How well do first-principles methods describe Sc6RuTe2 (P-62m)?

Lattice constant c. Calculations give 3.847 Å with DFT-r2SCAN. In the lab it is 3.835 Å (polycrystal, 1.5 K, neutron diffraction) and 3.855 Å (polycrystal, 295 K, powder X-ray diffraction).

Lattice constant a. Calculations give 7.743 Å with DFT-r2SCAN. Measurements give 7.719 Å (polycrystal, 295 K, powder X-ray diffraction).